Computed values

Compound; Space group; Case; measured; Theory; Remark; Result
BaAg2Ga; R-3m; -; -; GGA-PBEsol; -; density of states within about 0.2 eV of the Fermi level 0.549 states/eV per atom
tetragonal Fe2BaAs2; I4/mmm, No. 139; -; -; GGA-PBEsol; -; density of states within about 0.2 eV of the Fermi level 0.618 states/eV per atom
PdRuMn6N2; P4/mmm, No. 123; -0.75% biaxial strain parallel to (001); -; GGA-PBE; doubtful; "density of states within about 0.2 eV of the Fermi level 0.722 states/eV per atom; spin polarisation near the Fermi level 13.18 %; largest spin moment on one atom 2.898 μB; energy relative to the unstrained cell 1.354 meV/atom; mean in-plane stress, positive in tension -2.256 GPa"
L12-ordered Ni3Au; -; -; -; GGA-PBEsol; -; "density of states within about 0.2 eV of the Fermi level 1.756 states/eV per atom; mean Fermi velocity 2.135 10⁵ m/s; spin polarisation near the Fermi level -78.34 %; largest spin moment on one atom 0.565 μB"
NiPtFePd; Pmmm, No. 47; -; -; GGA-PBE; -; "density of states within about 0.2 eV of the Fermi level 0.858 states/eV per atom; spin polarisation near the Fermi level -60.68 %; largest spin moment on one atom 3.160 μB"
InNiCu2; F-43m, No. 216; -; -; WC; -; "density of states within about 0.2 eV of the Fermi level 0.416 states/eV per atom; mean Fermi velocity 8.280 10⁵ m/s"
LaBiFe2O6; R32; -2.4% biaxial strain in the (0001) plane; -; r²SCAN; -; "density of states within about 0.2 eV of the Fermi level 0.341 states/eV per atom; spin polarisation near the Fermi level -51.29 %; largest spin moment on one atom 3.496 μB"
AlB2-type VB2; -; -; -; GGA-PBE; -; "density of states within about 0.2 eV of the Fermi level 0.414 states/eV per atom; mean Fermi velocity 4.813 10⁵ m/s; Drude plasma energy (mean over directions) 5.989 eV; Drude plasma energy (in the basal plane) 5.700 eV; Drude plasma energy (along c) 6.529 eV; resistivity times mean free path, ρλ (mean over directions) 7.233 10⁻¹⁶ Ω m²"
Ni5Pd3; Pm, No. 6; +2.4% biaxial strain parallel to (001); -; GGA-PBEsol; -; "density of states within about 0.2 eV of the Fermi level 1.963 states/eV per atom; spin polarisation near the Fermi level -80.10 %; largest spin moment on one atom 0.796 μB; energy relative to the unstrained cell 13.09 meV/atom; mean in-plane stress, positive in tension 6.577 GPa"
Ba; Im-3m; -; shear modulus 4.86 GPa (A2, 298 K), Young's modulus 12.4 GPa (BCC, 298 K), C11 12.6 GPa (single crystal), C12 8 GPa (single crystal); optB88-vdW; -; "density of states within about 0.2 eV of the Fermi level 1.245 states/eV per atom; mean Fermi velocity 3.988 10⁵ m/s; shear modulus (Hill average) 6.11 GPa; Young's modulus (Hill average) 15.03 GPa; elastic constant C11 12.70 GPa; elastic constant C12 7.56 GPa"
AlB2-type NbB2; P6/mmm, No. 191; +1.2% biaxial strain parallel to (0001); -; vdW-DF-cx; -; "density of states within about 0.2 eV of the Fermi level 0.325 states/eV per atom; mean Fermi velocity 8.293 10⁵ m/s"
MoWN2; Pmm2, No. 25; strained +6.75% in shear between [010] and [100]; -; rev-vdW-DF2; -; "density of states within about 0.2 eV of the Fermi level 0.553 states/eV per atom; mean Fermi velocity 5.025 10⁵ m/s; energy relative to the unstrained cell 17.75 meV/atom; shear stress 7.966 GPa"
In3Ni2; P-3m1, No. 164; -; -; r²SCAN; -; density of states within about 0.2 eV of the Fermi level 0.307 states/eV per atom
PbSnBa2O6; P4/mmm, No. 123; -; -; TPSS; doubtful; density of states within about 0.2 eV of the Fermi level 0.040 states/eV per atom
SnAg2Au; Pmm2, No. 25; -0.8% biaxial strain parallel to (010); -; SCAN; -; density of states within about 0.2 eV of the Fermi level 0.272 states/eV per atom
ZrTa2Ge3; P-3m1; -; -; GGA-PBEsol; -; density of states within about 0.2 eV of the Fermi level 0.535 states/eV per atom
NiPtGe2; P21/m, No. 11; +0.75% biaxial strain parallel to (001); -; GGA-PBEsol; -; "density of states within about 0.2 eV of the Fermi level 0.341 states/eV per atom; energy relative to the unstrained cell 1.015 meV/atom; mean in-plane stress, positive in tension 1.697 GPa"
HfZrNb2N4; Pmm2; +2% biaxial strain in the (001) plane, other dimensions held; -; r²SCAN; -; "density of states within about 0.2 eV of the Fermi level 0.431 states/eV per atom; energy relative to the unstrained cell 18.92 meV/atom; mean in-plane stress, positive in tension 13.20 GPa"
TaAlC2; P3m1, No. 156; in the AlVC2 lattice; -; GGA-PBEsol; -; density of states within about 0.2 eV of the Fermi level 0.128 states/eV per atom
In3Au2Sb; R3m, No. 160; ε_biax = -2.25% in the (0001) plane, all other strains zero; -; SCAN; -; density of states within about 0.2 eV of the Fermi level 0.316 states/eV per atom
NiCoFe2; P4/mmm, No. 123; -0.5% biaxial strain parallel to (100); -; GGA-PBEsol; -; "density of states within about 0.2 eV of the Fermi level 1.169 states/eV per atom; mean Fermi velocity 2.366 10⁵ m/s; spin polarisation near the Fermi level -75.69 %; largest spin moment on one atom 2.659 μB; energy relative to the unstrained cell -0.058 meV/atom; mean in-plane stress, positive in tension 0.005 GPa"
GaCsOSe; Pmm2, No. 25; -; -; GGA-PBE; -; "density of states within about 0.2 eV of the Fermi level 0.201 states/eV per atom; mean Fermi velocity 3.386 10⁵ m/s"
PbSiSb2; R3m, No. 160; under 2 GPa pressure; -; rev-vdW-DF2; doubtful: the k-mesh, or the interpolation on it, may be too coarse; density of states within about 0.2 eV of the Fermi level 0.386 states/eV per atom
NbBiAs2Cl2; P-6m2, No. 187; -; -; GGA-PBEsol; -; density of states within about 0.2 eV of the Fermi level 0.538 states/eV per atom
NiPt3GeSi3; Pm, No. 6; -; -; revTPSS; -; density of states within about 0.2 eV of the Fermi level 0.271 states/eV per atom
WVS4; P-6m2; -; -; PBE+D3(BJ); -; "density of states within about 0.2 eV of the Fermi level 0.295 states/eV per atom; spin polarisation near the Fermi level -38.46 %; largest spin moment on one atom 0.682 μB"
CrSi2; Fm-3m, No. 225; -; -; AM05; -; "density of states within about 0.2 eV of the Fermi level 0.822 states/eV per atom; mean Fermi velocity 4.161 10⁵ m/s; spin polarisation near the Fermi level -9.91 %; largest spin moment on one atom 2.077 μB"
cubic ReO3; -; +1% biaxial strain parallel to (110); -; GGA-PBEsol; doubtful; density of states within about 0.2 eV of the Fermi level 0.225 states/eV per atom
Co; Fm-3m; -; "Young's modulus 199.7 GPa (β (fcc), 298 K), C11 225 GPa (298 K); Co (P63/mmc): shear modulus 76.5 GPa"; r²SCAN; -; "density of states within about 0.2 eV of the Fermi level 0.645 states/eV per atom; mean Fermi velocity 5.416 10⁵ m/s; spin polarisation near the Fermi level -61.01 %; shear modulus (Hill average) 110.2 GPa; Young's modulus (Hill average) 282.2 GPa; elastic constant C11 290.5 GPa"
Ge7C; P3m1, No. 156; +0.8% biaxial strain parallel to (0001); -; r²SCAN; doubtful: the k-mesh, or the interpolation on it, may be too coarse; density of states within about 0.2 eV of the Fermi level 0.062 states/eV per atom
ZrTa2NbN4; Cmmm; at 4.5 GPa; -; WC; -; density of states within about 0.2 eV of the Fermi level 0.379 states/eV per atom
SnMn3C; Pm-3m, No. 221; +2% biaxial strain parallel to (001); unstrained SnMn3C (cubic antiperovskite, Pm-3m): ordered moment 2.3 μB (for Mn, 6 K, neutron powder diffraction); DFT-LDA; -; "density of states within about 0.2 eV of the Fermi level 0.895 states/eV per atom; spin polarisation near the Fermi level -31.54 %; largest spin moment on one atom 1.085 μB"